When zinc blende AlN doped with Ge on 12.5% of cation sites, charge-compensated by cation vacancies on 4.17% of cation sites (zero external stress, random alloy modelled by one Al40Ge6N48 SQS) is calculated with DFT-r2SCAN (remark: not checked against measurements), the lattice constant a is 4.382 Å. When zinc blende GaN with La on 8.33% of the cation sites (stress-free, one quasi-random Ga44La4N48 cell) is calculated with DFT (LDA) (remark: not checked against measurements), the lattice constant a is 4.539 Å. When PdGa5 (I4/mcm, #140) is calculated with DFT-r2SCAN, the lattice constant a is 6.433 Å and the lattice constant c is 9.916 Å. As measured, it has a = 6.435, c = 9.987 Å (powder XRD). We ran DFT-r2SCAN on wurtzite GaN with Mg on 16.7% of the cation sites and Zr on 16.7% of the cation sites ((0001) film at 0% biaxial strain, one quasi-random Ga32Mg8Zr8N48 cell) (remark: not checked against measurements) and found that its lattice constant a is 3.293 Å and its lattice constant c is 5.224 Å. We ran DFT-r2SCAN on Cr-substituted polar orthorhombic Hf0.5Zr0.5O2 with Cr on 18.8% of cation sites and 4.69% of the O sites vacant to compensate it (zero external stress, random alloy modelled by one Hf13Zr13Cr6O61 SQS) (remark: not checked against measurements) and found that its lattice constant a is 5.210 Å, its lattice constant b is 5.034 Å and its lattice constant c is 5.061 Å. When wurtzite-type AlN with Sc substituting 25% of the cations in c-axis-oriented columns (no external stress, supercell composition Al36Sc12N48) is calculated with r²SCAN+rVV10, the lattice constant a is 3.220 Å and the lattice constant c is 4.999 Å. We ran DFT-r2SCAN on polar orthorhombic (Pca21) Hf0.5Zr0.5O2 with Ge on 6.25% of the cation sites ((001) film at 0% biaxial strain, one quasi-random Hf15Zr15Ge2O64 cell) (remark: not checked against measurements) and found that its lattice constant a is 5.302 Å, its lattice constant b is 5.028 Å and its lattice constant c is 5.065 Å. We ran DFT (LDA) on zinc blende GaN doped with Hf on 18.8% of cation sites, charge-compensated by cation vacancies on 6.25% of cation sites (zero external stress, random alloy modelled by one Ga36Hf9N48 SQS) (remark: not checked against measurements) and found that its lattice constant a is 4.528 Å. We ran DFT (LDA) on wurtzite Al0.67Sc0.33N doped with 8.33% Ga on the cation sites ((0001) film, -2% biaxial strain, one Al28Sc16Ga4N48 SQS) (remark: not checked against measurements) and found that its lattice constant a is 3.183 Å and its lattice constant c is 5.081 Å. We ran DFT (LDA) on In-substituted AlN in the layered hexagonal phase, kept flat, with In at 16.7% cation-site occupancy (epitaxially strained to the (0001) plane of the wurtzite phase at 0% biaxial strain, single Al40In8N48 SQS) (remark: not checked against measurements) and found that its lattice constant a is 3.153 Å and its lattice constant c is 4.605 Å. When anatase TiO2:Zn (1 Zn replacing Ti, 1 O vacancy, 8-formula-unit cell) (minimum-energy configuration among those tried, stress σ = 0, SG Cm, ideal anatase axes a ≤ b) is calculated with r²SCAN+rVV10 (remark: not checked against measurements), the lattice constant a is 3.700 Å, the lattice constant b is 3.869 Å, the lattice constant c is 9.935 Å, the volume per formula unit is 35.55 Å³ and the largest deviation of a cell angle from 90° is 1.5 degrees. When La-substituted Al0.83Sc0.17N in the layered hexagonal phase, kept flat, with La at 12.5% cation-site occupancy (zero external stress, random alloy modelled by one Al34Sc8La6N48 SQS) is calculated with DFT-r2SCAN (remark: not checked against measurements), the lattice constant a is 3.518 Å and the lattice constant c is 4.368 Å. When layered hexagonal phase of AlN containing zinc at 16.7% and vanadium at 8.33% of the cation sites, constrained to stay flat (zero external stress, random alloy modelled by one Al36Zn8V4N48 SQS) is calculated with r²SCAN+rVV10 (remark: not checked against measurements), the lattice constant a is 3.311 Å and the lattice constant c is 4.225 Å. We ran DFT (LDA) on perovskite SrTiO3:Ba (1 Ba_Sr per 4 f.u.) ((111) film at 0% biaxial strain, space group Pm, pseudocubic axes a ≤ b ≤ c) (remark: not checked against measurements; for one orientation of the dopants; its symmetry isn't settled) and found that its lattice constant a is 3.877 Å, its lattice constant b is 3.881 Å, its lattice constant c is 3.881 Å, its volume per formula unit is 58.38 Å³ and its mean bond angle at the anions that join octahedra is 176.7 degrees. We ran DFT-PBEsol on Ru2NbAl (Fm-3m, #225) (remark: it has a gap in HSE06, so may be no metal) and found that its lattice constant a is 6.1248 Å. When it is measured, a = 6.15 Å (295 K, powder X-ray diffraction). We ran DFT (LDA) on zinc blende GaN doped with 4.17% La on the cation sites (zero external stress, random alloy modelled by one Ga46La2N48 SQS) (remark: not checked against measurements) and found that its lattice constant a is 4.499 Å. When Pca2₁ ZrO2 with Y on 6.25% and Nb on 6.25% of the cation sites ((001) film, -2% biaxial strain, one Zr28Y2Nb2O64 SQS) is calculated with DFT-PBEsol (remark: not checked against measurements), the lattice constant a is 5.156 Å, the lattice constant b is 4.957 Å and the lattice constant c is 5.151 Å. When Zr-substituted anatase TiO2 (1 Zr on Ti sites per 16 formula units) (relaxed to zero stress, P-4m2 symmetry, referred to the ideal anatase cell with a ≤ b) is calculated with r²SCAN+rVV10 (remark: not checked against measurements), the lattice constant a is 3.789 Å, the lattice constant b is 3.789 Å, the lattice constant c is 9.614 Å and the volume per formula unit is 34.50 Å³. When rock salt Al0.75Sc0.25N with Lu on 8.33% of the cation sites (stress-free, one quasi-random Al32Sc12Lu4N48 cell) is calculated with DFT-r2SCAN (remark: not checked against measurements), the lattice constant a is 4.246 Å. We ran DFT (LDA) on a (001) superlattice of anatase TiO2 and ZrO2 (2 and 2 cation planes in turn, stress-free, space group P21/m, the ideal anatase cell's axes a ≤ b) (remark: not checked against measurements) and found that its lattice constant a is 3.809 Å, its lattice constant b is 3.873 Å, its lattice constant c is 10.064 Å, its volume per formula unit is 37.06 Å³ and its largest deviation of a cell angle from 90° is 3.3 degrees. We ran DFT-PBEsol on anatase TiO2 with 3 Ga for Ti and 1 interstitial Ga in 16 formula units (lowest arrangement found, stress-free, space group P1, the ideal anatase cell's axes a ≤ b) (remark: not checked against measurements) and found that its lattice constant a is 3.807 Å, its lattice constant b is 3.820 Å, its lattice constant c is 9.494 Å, its volume per formula unit is 34.51 Å³ and its largest deviation of a cell angle from 90° is 0.1 degrees. We ran DFT-r2SCAN on Gd-substituted AlN in the layered hexagonal phase, kept flat, with Gd at 16.7% cation-site occupancy (epitaxially strained to the (0001) plane of the wurtzite phase at -2% biaxial strain, single Al40Gd8N48 SQS) (remark: not checked against measurements) and found that its lattice constant a is 3.168 Å and its lattice constant c is 5.298 Å. We ran DFT-r2SCAN on Mo3Re2C (P4_132, #213) and found that its lattice constant a is 6.901 Å. When it is measured, a = 6.86 Å (X-ray diffraction). We ran DFT-PBEsol on anatase TiO2 with 2 In for Ti and 1 O vacancy in 16 formula units (lowest arrangement found, stress-free, space group Pm, the ideal anatase cell's axes a ≤ b) (remark: not checked against measurements) and found that its lattice constant a is 3.772 Å, its lattice constant b is 3.784 Å, its lattice constant c is 9.880 Å, its volume per formula unit is 35.25 Å³ and its largest deviation of a cell angle from 90° is 0.1 degrees. When polar orthorhombic (Pca21) ZrO2 with Ga on 12.5% of the cation sites and Ta on 12.5% of the cation sites (stress-free, one quasi-random Zr24Ga4Ta4O64 cell) is calculated with DFT (LDA) (remark: not checked against measurements), the lattice constant a is 5.213 Å, the lattice constant b is 4.958 Å and the lattice constant c is 4.991 Å. When wurtzite AlN with Zn on 16.7% of the cation sites and Hf on 16.7% of the cation sites ((0001) film at -3% biaxial strain, one quasi-random Al32Zn8Hf8N48 cell) is calculated with r²SCAN+rVV10 (remark: not checked against measurements), the lattice constant a is 3.117 Å and the lattice constant c is 5.186 Å. When Gd-substituted polar orthorhombic ZrO2 with Gd on 6.25% of cation sites and 1.56% of the O sites vacant to compensate it ((111) film, +2% biaxial strain, one Zr30Gd2O63 SQS) is calculated with DFT (LDA) (remark: not checked against measurements), the lattice constant a is 5.247 Å, the lattice constant b is 5.084 Å and the lattice constant c is 5.109 Å. We ran r²SCAN+rVV10 on zinc blende GaN co-doped with 33.3% Zn and 16.7% Ta on the cation sites (zero external stress, random alloy modelled by one Ga24Zn16Ta8N48 SQS) (remark: not checked against measurements) and found that its lattice constant a is 4.579 Å. We ran r²SCAN+rVV10 on layered hexagonal (held flat) GaN with B on 16.7% of the cation sites (clamped to the wurtzite phase's (0001) plane at +1% biaxial strain, one quasi-random Ga40B8N48 cell) (remark: not checked against measurements) and found that its lattice constant a is 3.101 Å and its lattice constant c is 5.228 Å. When Be-substituted ZnO in the layered hexagonal phase, kept flat, with Be at 25% cation-site occupancy (zero external stress, random alloy modelled by one Zn36Be12O48 SQS) is calculated with DFT-PBEsol (remark: not checked against measurements), the lattice constant a is 3.212 Å and the lattice constant c is 4.656 Å. When wz-GaN:Be,Sn with 4.17% Be and 4.17% Sn as percentages of all cation sites (zero external stress, random alloy modelled by one Ga44Be2Sn2N48 SQS) is calculated with DFT (LDA) (remark: not checked against measurements), the lattice constant a is 3.152 Å and the lattice constant c is 5.137 Å. When the zinc-blende phase of Al0.75Sc0.25N in which zinc substitutes for 2.08% of the cations and oxygen for 2.08% of the anions (zero external stress, random alloy modelled by one Al35Sc12ZnN47O SQS) is calculated with DFT-PBEsol (remark: not checked against measurements), the lattice constant a is 4.496 Å.